Computed values

- cubic perovskite RbHgF3 [Pm-3m]: r2SCAN atomic volume 18.7 Å³ per atom; vs expt.: volume = 17.86 Å³/atom (diffraction)
- MgReH9 [R3, No. 146]: HSE06 calculated smallest direct band-gap energy Eg,dir 6.02 eV